First-principles data

Nb7Ni6 (R-3m), +3% biaxial strain in the (0001) plane / CHGNet 0.3.0 (machine-learned potential) / energy relative to the unstrained cell 13.47 meV/atom / mean in-plane stress, positive in tension 5.394 GPa
tetragonal O6ReW (P4/mmm), under 2.5 GPa pressure / GGA-PBE / density of states within about 0.2 eV of the Fermi level 0.166 states/eV per atom
tetragonal Al2CoRu (P4/mmm), +3% [001] uniaxial strain / MACE-MPA-0 (machine-learned potential) / volume 13 Å³/atom
hexagonal AsFeMn (P-62m) / GGA-PBE / lattice constant a 6.371 Å / lattice constant c 3.338 Å / density 7.883 g/cm³ / mean distance to the nearest neighbour 2.427 Å / shortest distance from Fe to its first shell of neighbours 2.353 Å / longest distance from Fe to its first shell of neighbours 2.391 Å [experiment: a = 6.263, c = 3.544 Å (diffraction)]
BaB2S4 (Cc) / PBEsol+D3 (remark: doubtful: the k-points may have missed a band edge, or a crossing of bands) / electron effective mass 1.42 m_e
monoclinic B3LaO6 (C2) / vdW-DF2 / volume 11 Å³/atom [experiment: B3LaO6 (C2/c): volume = 10.53 Å³/atom (diffraction)]
trigonal Al4S3Se (P3m1) / HSE06@PBE / calculated smallest direct gap 3.111 eV
TiNb2MoCo8 (P-4m2), +2% biaxial strain in the (100) plane / GGA-PBE / density of states within about 0.4 eV of the Fermi level 1.591 states/eV per atom / spin polarisation near the Fermi level -16.19 % / largest spin moment on one atom 0.813 μB / mean in-plane stress, positive in tension 6.708 GPa
hexagonal Br5Mg4P (P-62m) / GGA-PBE / elastic constant C13 12.77 GPa / elastic constant C33 65.14 GPa / elastic constant C44 15.80 GPa / Poisson's ratio (Hill average) 0.335 / longitudinal speed of sound in a polycrystal 3.709 km/s / transverse speed of sound in a polycrystal 1.846 km/s
monoclinic O8ScTa2Y (P2), -0.8% (001) biaxial strain / AM05 / calculated band gap 4.1 eV
V2WTa2C5 (R-3m) / MACE-MPA-0 (machine-learned potential) / lowest optical phonon at the zone centre (negative if imaginary) -32.03 cm⁻¹
cubic MoNb (Pm-3m) / SevenNet-0 (machine-learned potential) / shear modulus (Hill average) 35.38 GPa / Young's modulus (Hill average) 100.9 GPa / elastic constant C11 282.6 GPa / elastic constant C12 196.4 GPa / elastic constant C44 31.00 GPa / Poisson's ratio (Hill average) 0.425